Simulation summary

DFT-PBEsol predicts that Ca6SnO8 [Fm-3m, no. 225] has a formation energy from the elements of -2.84 eV atom⁻¹. DFT-PBEsol predicts that Ti4Zn [I4/mmm, no. 139] has a formation energy from the elements of -0.08 eV atom⁻¹. DFT-r2SCAN gives In2SnGeS4 [P2/m, no. 10] a formation energy from the elements of -0.39 eV atom⁻¹. r²SCAN+rVV10+SOC gives PbHg2ZnS4 [I-42m, no. 121] a formation energy from the elements of -0.46 eV atom⁻¹. TM predicts that Hf4InAl [P-6m2, no. 187] has a formation energy from the elements of -0.21 eV atom⁻¹. DFT-r2SCAN gives Sr3AsFBr2 [P4/mmm, no. 123] a formation energy from the elements of -2.35 eV atom⁻¹. rVV10 gives SnPtS3Te [P3m1, no. 156] a formation energy from the elements of -0.41 eV atom⁻¹. DFT-HSE06 predicts that Ba2LaRuO6 [P-1, no. 2] (remark: not the ground state) has a formation energy from the elements of -2.46 eV atom⁻¹. SOGGA predicts that Ca2VO4 [Fd-3m, no. 227] has a formation energy from the elements of -2.67 eV atom⁻¹. As measured, AgInTe2 (I-42d) has a formation enthalpy of -115.1 kJ/mol (powder, 298 K, solid-state EMF at 420-489 K). DFT-HSE06 gives AgInTe2 [R3m] (remark: doubtful: it includes the strain energy of another functional's geometry) a formation energy from the elements of -0.35 eV atom⁻¹. PET-OMat-S (machine-learned potential) predicts that ScMoN3 [Ama2, no. 40] has a formation energy from the elements of -0.90 eV atom⁻¹. r²SCAN+D3(BJ) gives Mg3Zn3GeO8 [C2/m, no. 12] a formation energy from the elements of -2.23 eV atom⁻¹. AM05 gives MgLa2Ag [Fm-3m, no. 225] a formation energy from the elements of -0.09 eV atom⁻¹. PET-OMat-S (machine-learned potential) predicts that In5AlP6 [P-4m2, no. 115] has a formation energy from the elements of -0.29 eV atom⁻¹. DFT-r2SCAN predicts that ZrTiSi4 [Amm2, no. 38] has a formation energy from the elements of -0.60 eV atom⁻¹. DFT-HSE06 predicts that W2Mo2Si5Ge3 [I4mm, no. 107] has a formation energy from the elements of -0.29 eV atom⁻¹. PET-MAD-S 1.6 (machine-learned potential) gives MgBeZnTe3 [P3m1] a formation energy from the elements of -0.67 eV atom⁻¹. In experiments on LiSi (I41/a), the formation enthalpy is -36.61 kJ/mol (powder, 298 K). r²SCAN+D3(BJ) predicts that LiSi [P3m1, no. 156] has a formation energy from the elements of -0.12 eV atom⁻¹. r²SCAN+rVV10 gives Ti3Sn2S5Se5 [P3m1] a formation energy from the elements of -1.04 eV atom⁻¹. DFT-PBEsol predicts that Cu3Hg2In3Te8 [P-4] has a formation energy from the elements of -0.20 eV atom⁻¹. DFT-HSE06 predicts that Al3B2NAs4 [R3m, no. 160] has a formation energy from the elements of -0.24 eV atom⁻¹. DFT-r2SCAN gives Ga2STe2 [I41md, no. 109] a formation energy from the elements of -0.46 eV atom⁻¹. SCAN+rVV10 predicts that MgScPt2Ga2 [P-3m1, no. 164] has a formation energy from the elements of -1.07 eV atom⁻¹. DFT-PBEsol gives La4Ni3PtBi4 [P-43m, no. 215] a formation energy from the elements of -0.77 eV atom⁻¹.